Calculated properties

| Compound | Symmetry | System | Method | Mean atomic volume [Å^3/atom] | experiment |
|---|---|---|---|---|---|
| PtF4 (platinum tetrafluoride) | C2/c | ISPIN = 1 | r2SCAN+rVV10 | 13.9 | PtF4 (Fdd2): volume = 12.71 Å³/atom (293 K, diffraction) |
| AgBrHgS | P2/m | - | r2SCAN+rVV10 | 25.5 | AgBrHgS (Pmma): volume = 26.49 Å³/atom (diffraction) |